Q: What does PET-OMat-S (machine-learned potential) give for PbMgCd2Zn2Se6 [Cm]?
A: The E_f is -0.69 eV per atom.

Task: estimate the PET-OMAD-S (machine-learned potential) result for Ge2SnTeS3 [Cm, #8].
Answer: K0 35 GPa

Task: estimate the r²SCAN result for wurtzite BAs [P63mc] (at 16 GPa).
Answer: wavenumber of the lowest-lying optical phonon at the Brillouin zone centre (negative if imaginary) 135.4 1/cm, Tr(κL)/3 at 300 K 1201 W m-1 K-1, lattice thermal conductivity perpendicular to the c axis at 300 K 1280 W m-1 K-1, κL,c(300 K) 1044 W m-1 K-1 and average lattice thermal conductivity of the isotopically pure crystal at 300 K 1376 W m-1 K-1
Experiment gives BAs (F-43m) at ambient pressure a thermal conductivity of 1200 W/(m K) (300 K). Experiment gives BAs (zincblende, F-43m) at ambient pressure a thermal conductivity of 1260 W/(m K) (single crystal, 298 K, isotopically pure 10B, highest of many spots, time-domain thermoreflectance) and a thermal conductivity of 11.4 W/(cm K).

Q: What does HISS+SOC give for AlGaIn2As4 [Amm2, #38] (fixed In2GaAlSb4 cell) (remark: doubtful: the gap is so narrow that the bands may be crossed or inverted)?
A: The calculated smallest valence-to-conduction band gap at the same k-point is 0.112 eV.